Compound & Space group & Case & Theory & Computed largest energy gap near the Fermi level [eV] & Computed E_LUMO − E_HOMO [eV] & measured \\
\hline
monoclinic InGa₃Al₂N₆ & Pm & - & DFT-PBEsol & 1.447 & 1.447 & - \\
MoO3-II & P21/m & neutral Mo vacancy, 32-atom cell & HSE03 & 1.653 & 1.367 & undoped MoO3 (orthorhombic alpha-MoO3, Pnma): band gap 3.2 eV \\
monoclinic Pb₃ZrTi₂O₉ & Cm & point defect Pb(Ti)⁰ (5-fold site), supercell of 30 atoms & r2SCANh & 3.175 & 3.175 & - \\
trigonal ordered Hg₀.₁₂₅Zn₀.₈₇₅S₀.₇₅Te₀.₂₅ & P3m1 & point defect Te(S)⁰ (site 2 of 6), supercell of 48 atoms & PBE+D3(BJ)+U & 0.398 & 0.398 & - \\